At the DFT-r2SCAN level, Al$_{3}$RbF$_{10}$ in P4/mbm, tetragonal shows a formation energy from the elements of -3.77 eV per atom.
At the DFT-r2SCAN level, PbCu$_{2}$Zr$_{2}$ in P4/mbm, tetragonal shows a theoretical band-gap energy of 0.00 eV.
According to DFT-PBE, BaSO$_{4}$ (barium sulfate) in Cmcm, orthorhombic has a magnetic moment per atom of 0.00 Bohr magnetons per atom.
According to DFT-r2SCAN, Ni$_{2}$Mn$_{2}$SiSb in I$\bar{4}$2d, tetragonal has a mean atomic volume of 15.3 Å3/atom.
According to r2SCAN+rVV10, CaGa2O4 in Pmmn has a formation energy from the elements of -2.50 eV per atom.
According to r2SCAN+rVV10, LiHoC$_{2}$N$_{4}$ in Pnma, orthorhombic has a theoretical density of 3.97 g/cc.
According to r2SCAN+U, Cr$_{2}$SiO$_{4}$ (chromium(II) orthosilicate) in Fddd, orthorhombic (NSP calculation) has a formation energy from the elements of -1.75 eV per atom.
At the DFT-r2SCAN level, Mn$_{4}$Cs$_{3}$F$_{12}$ in P4/mmm, tetragonal shows a formation energy from the elements of -2.93 eV per atom.
At the r2SCAN+rVV10 level, AgNaCs$_{2}$Cl$_{6}$ in I4/mmm, tetragonal shows a magnetic moment per atom of 0.00 Bohr magnetons per atom.
According to DFT-PBEsol, TlCs$_{3}$F$_{6}$ in Fm$\bar{3}$m, cubic has a formation energy from the elements of -2.42 eV per atom.
At the DFT-r2SCAN level, PbBiCuFe2Se6 in Cm, monoclinic shows a mean atomic volume of 24.9 Å3/atom.
According to DFT-r2SCAN, RuMn$_{3}$Lu$_{2}$ in P6$_{3}$/mmc, hexagonal has a largest atom-resolved magnetic moment of 3.51 μ_B, a saturation magnetisation μ_0M_s of 0.00 T, an abs(P(E$_{F}$)) of 0.0 % and an energy by which FM order is favored over the best competing order of -245 meV per magnetic atom.
According to DFT-r2SCAN, Mn$_{4}$Tl$_{3}$F$_{13}$ in I4/mmm, tetragonal has a theoretical density of 6.45 g/cc, a cohesive energy (E$_{coh}$) of 4.09 eV per atom and a DOS at E$_{F}$ of 0.075 per eV per atom.
At the r2SCAN+U level, VPoCl$_{6}$ in P$\bar{3}$1m, trigonal shows a signed distance to the hull of all other phases (positive above) of 57 meV per atom.
At the a test of r2SCAN+rVV10's magnetic order (no splitting calculated) level, LiMnScSe3 in P6322 shows an average altermagnetic splitting ⟨ΔE⟩ from HSE06 of 0.000 eV.
At the DFT-HSE06 level, TiPbGeO$_{5}$ in Fmmm, orthorhombic shows a theoretical band-gap energy of 4.15 eV.
According to DFT-r2SCAN, BiPa4Te3 in Im-3m (no spin) has a bulk modulus of 99 GPa.
According to DFT-r2SCAN, Pd$_{12}$ScCa$_{3}$Ge$_{2}$ in P2$_{1}$/m, monoclinic has a mean atomic volume of 17.6 Å3/atom.
At the DFT-r2SCAN level, Ti$_{5}$GeTe$_{2}$ in I4/mcm, tetragonal shows a magnetic moment per atom of 0.12 Bohr magnetons per atom.
At the r2SCAN+U+rVV10 level, Ti$_{2}$CdCl$_{6}$ in C2, monoclinic shows a mean atomic volume of 23.8 Å3/atom.
At the r2SCANh level, K2Ca(CO3)2 in R-3m shows a magnetic moment per atom of 0.00 Bohr magnetons per atom.
At the r2SCAN+rVV10 level, HgAu2SiSe4 in I222 shows a theoretical E$_{g}$ (direct) of 0.91 eV.
At the DFT-r2SCAN level, LuB$_{3}$C$_{3}$ in R$\bar{3}$c, rhombohedral shows a magnetic moment per atom of 0.00 Bohr magnetons per atom.
According to r2SCAN+rVV10, CrTl$_{2}$NaCl$_{6}$ in P$\bar{3}$m1, trigonal has a largest atom-resolved magnetic moment of 2.69 μ_B, a saturation magnetisation μ_0M_s of 0.00 T and an energy by which FM order is favored over the best competing order of -2 meV per magnetic atom.
At the DFT-r2SCAN level, LuLiO$_{2}$ in R$\bar{3}$m, rhombohedral shows an electronic contribution to the dielectric constant from r2SCAN of 3.69.
At the DFT-HSE06 level, PaGeO$_{4}$ in I4$_{1}$/amd, tetragonal shows a theoretical E$_{g}$ (direct) of 1.89 eV.
At the r2SCAN with spin-orbit coupling, self-consistent level, OsSBr$_{7}$ in P1, triclinic shows a magnetic anisotropy constant K (r²SCAN, self-consistent) of 8.44 MJ/m³ and a MAE per magnetic atom (r2SCAN, self-consistent) of 14.428 meV.
According to DFT-PBE, CuGd$_{2}$S$_{4}$ in C2/m, monoclinic has a mean atomic volume of 22.1 Å3/atom.
Experimentally, Mn2O3 (Ia-3) has a volume of 10.45 Å³/atom (diffraction). According to r2SCAN+U, Mn$_{2}$O$_{3}$ (manganese sesquioxide) in Pca2$_{1}$, orthorhombic has a mean atomic volume of 9.9 Å3/atom.
According to r2SCAN+rVV10, AuAgS in C2/c, monoclinic has a magnetic moment per atom of 0.00 Bohr magnetons per atom.
At the DFT-r2SCAN level, delafossite RhCuO$_{2}$ in R$\bar{3}$m, rhombohedral (temperature: 300, doping: 21) shows an electron conductivity effective mass at n = 10²¹ cm⁻³ and 300 K of 0.64 m_0, a Fermi surface complexity factor at an electron concentration of 10²¹ cm⁻³ and 300 K of 5.9, an n-type PF_max (best axis, 300 K, τ = 10 fs) of 21.7 μW/(cm K²), a hole conductivity effective mass at p = 10²¹ cm⁻³ and 300 K of 2.38 m_0, a Fermi surface complexity factor at a hole concentration of 10²¹ cm⁻³ and 300 K of 4.0 and a peak thermoelectric power factor (PF) for holes along the most favourable axis at 300 K with a constant relaxation time of 10 fs of 35.0 μW/(cm K²).
According to DFT-r2SCAN, Ti7Ag4 in I4/mmm has a magnetic moment per atom of 0.00 Bohr magnetons per atom.